First-principles data

Compound  Space group  Theory  Result  experiment
cubic Laves phase Pt₂Pr  -  revPBE  a 7.877 Å  a = 7.709 Å
zinc-blende copper(I) chloride  -  BEEF-vdW  a 5.510 Å  a = 5.41 Å (zincblende (B3), 298 K)
Cu₂CsI₃  #63  BEEF-vdW  a 11.678 Å; unit cell dimension b 14.514 Å; lattice parameter c 5.635 Å  a = 10.548, b = 13.172, c = 6.097 Å (diffraction, on the paper's own axes)
monoclinic Cu2GeS3  Cc  rVV10  a 6.533 Å; unit cell dimension b 11.389 Å; lattice parameter c 6.580 Å; β 109.16 deg  a = 5.3 Å (on the paper's own axes)
erlichmanite (osmium disulfide)  -  revPBE+D3  a 5.590 Å  a = 5.619 Å (cubic)
rock-salt cesium hydride  -  optB88-vdW  a 6.292 Å  a = 6.389 Å (rock-salt)
2H-tin disulfide  -  rVV10  a 3.742 Å; lattice parameter c 5.826 Å  a = 3.639, c = 5.868 Å (berndtite C6)
copper zinc silicon sulfide  #31  r2SCAN0  a 7.316 Å; unit cell dimension b 6.450 Å; lattice parameter c 6.126 Å  a = 7.437, b = 6.4, c = 6.139 Å (296 K, diffraction, on the paper's own axes)